DFT results

[rev-vdW-DF2] TaAs (tantalum arsenide) in I41md, (001) plane strained biaxially by +1.6% (remark: without LO-TO splitting): highest optical phonon frequency at Γ = 250 cm⁻¹ [lab value: unstrained TaAs (non-centrosymmetric body-centred tetragonal, I41md): highest zone-centre phonon 260.9 cm⁻¹ (single crystal, 300 K, polarized Raman scattering)]
[LDA] Fe5Co2Pt2Pd in P4/mmm: calculated bandgap energy = 0.00 eV
[PBE] ZnTlGaO4 in R3m, -1% uniaxial strain along [11-20] (remark: doubtful): directionally averaged hole effective mass (harmonic mean) = 0.535 m0
[PBE+D3] fluorite-type silica in Fm-3m: relative energy E_rel (reference: C2/c structure) = 995.2 meV/atom
[PBE] SbNbBi2I2 in P-6m2: calculated bandgap energy = 0.00 eV
[SevenNet-l3i5 (machine-learned potential)] Ag4AlVO6 in F222: compression modulus = 93 GPa
[r2SCAN] GeSi2O6 in C2, +3% shear strain between [010] and [100] (remark: doubtful: it includes the strain energy of another functional's geometry): elastic strain energy = 1.094 meV/atom
[PBEsol] Mn3Fe3Si2 in P-6m2: magnetization M = 0.99 μB/atom
[PET-OMat-S (machine-learned potential)] Mn2Co3Ni3 in P-4m2: formation energy from the elements = -0.02 eV atom⁻¹
[r2SCAN] HfTiSi4 in P2/c (remark: doubtful: it includes the strain energy of another functional's geometry): formation energy from the elements = -0.47 eV atom⁻¹
[PBEsol] SnGeTi2O8 in P3 (remark: doubtful): CBM effective mass = 1.95 m0
[PBEsol0] CdZnO2 in P3m1: calculated lowest direct band-gap energy E_dir = 2.069 eV